DFT results

Crystal	Space group	Case	experiment	Method	Remark	Result
WMo3O12	Pm	-	-	rVV10	-	electron effective mass 0.96 m₀
cubic TiNbRu2	Fm-3m	-	-	r²SCAN+rVV10	-	V/N 15.1 Å^3/atom
RuO2 (ruthenium(IV) oxide)	-	nanosheet	-	r2SCAN	-	workfunction 6.49 eV
tetragonal Ba2GaTaO6	P4/mmm	-	-	LDA	-	theoretical band gap 1.13 eV
LiTaO3	P4/mbm	-	LiTaO3 (rhombohedral, R3c): formation enthalpy = -1416 kJ/mol (powder, 298 K, oxide melt solution calorimetry with thermochemical cycle)	LDA	doubtful: it includes the strain energy of another functional's geometry	E_f -2.92 eV atom⁻¹
24R-silicon carbide	-	-	SiC (3C, F-43m): formation enthalpy = -62.7 kJ/mol (298 K)	WC	doubtful: it includes the strain energy of another functional's geometry	E_f -0.26 eV atom⁻¹
BiSbTe3	-	sheet, +0.75% biaxial strain in its plane	-	PBEsol	-	hole conductivity effective mass (directional harmonic mean) 0.539 m₀
tetragonal LiO4I	I4_1/a	-	-	PBE	-	Voigt–Reuss–Hill shear modulus 9.73 GPa; Young's modulus E in the Hill approximation 23.83 GPa; elastic stiffness c11 49.31 GPa; elastic stiffness c12 27.28 GPa; elastic stiffness c13 11.61 GPa
CoPdNi	P3m1	+3% biaxial strain in the (11-20) plane	-	PBEsol	-	theoretical band gap 0.00 eV
face-centered cubic tungsten	-	-	-	LDA	-	electronic density of states near the Fermi level (within about 0.2 eV) 1.207 states/eV per atom; average band velocity magnitude at EF 5.195 10⁵ m/s
rhombohedral Sc3YAlN5	R3m	-	-	PET-MAD-S 1.6 (machine-learned potential)	without LO-TO splitting	highest-frequency Γ mode without LO–TO splitting 697 cm^-1
AlB2-type chromium diboride	-	-	ordered moment = 0.5 μB (hexagonal C32 (AlB2-type), single crystal, for Cr, neutron scattering)	r2SCAN	not the ground state	electronic density of states near the Fermi level (within about 0.2 eV) 0.413 states/eV per atom; average band velocity magnitude at EF 3.786 10⁵ m/s; spin polarisation in the vicinity of the Fermi level 57.56 %; largest local magnetic moment (spin contribution) 1.982 μB
Ga3Al3PAs5	P3m1	-	-	LDA	-	E_f -0.42 eV atom⁻¹
alpha-sodium disulfide	-	under 0.5 GPa pressure	-	HSE06@PBE	-	theoretical band gap 1.87 eV
trigonal NiZnInAs	P3m1	-	-	LDA	doubtful: it includes the strain energy of another functional's geometry	E_f -0.11 eV atom⁻¹
tetragonal ordered In0.5Al0.5Sb	P-4m2	-	-	HSE06@PBE	-	theoretical band gap 1.07 eV
rhombohedral In3Te4	R-3m	biaxially strained by +2.4% in the (0001) plane	-	LDA	-	V/N 30.0 Å^3/atom
Ge8S2Se5Te	Pm	-1% uniaxial strain along [100]	-	rev-vdW-DF2	-	hole conductivity effective mass (directional harmonic mean) 0.443 m₀; energy relative to the unstrained structure 0.174 meV atom⁻¹; uniaxial stress (tension positive) -0.189 GPa
In2AlAs3	Cm	Cm order	-	MACE-MPA-0 (machine-learned potential)	-	Voigt–Reuss–Hill shear modulus 23.99 GPa; Young's modulus E in the Hill approximation 63.32 GPa; Γ-point frequency of the computational cell's topmost phonon branch 327.8 cm^-1; energy relative to the Imm2 ordering 7.676 meV atom⁻¹
rhombohedral Nb2CN	R-3m	+1.6% strain along the [0001] axis, no transverse cell relaxation	-	PBE	-	⟨dNN⟩ 2.216 angstrom; shortest Nb–neighbor distance in the first coordination shell 2.186 angstrom; distance from Nb to its farthest first-shell neighbor 2.307 angstrom
monoclinic NiPS3 (nickel phosphorus trisulfide)	C2/m	-	ordered moment = 1.05 μB (for Ni, by neutron diffraction)	PBE	-	largest local magnetic moment (spin contribution) 1.128 μB
monoclinic Ga2AlAs3	Cm	Cm chemical order, 44% hetero-pairs	-	PW91	doubtful: it includes the strain energy of another functional's geometry	total energy with respect to the Cm configuration with 50% unlike-atom pairs -0.351 meV atom⁻¹
AgCd2CCl	P4/mmm	-	-	PBE	without LO-TO splitting	highest-frequency Γ mode without LO–TO splitting 482 cm^-1
tetragonal SrSbP	P4/nmm	+2.4% biaxial strain in (001), no Poisson relaxation	-	PBEsol	doubtful: the k-mesh, or the interpolation on it, may be too coarse	electronic density of states near the Fermi level (within about 0.2 eV) 0.113 states/eV per atom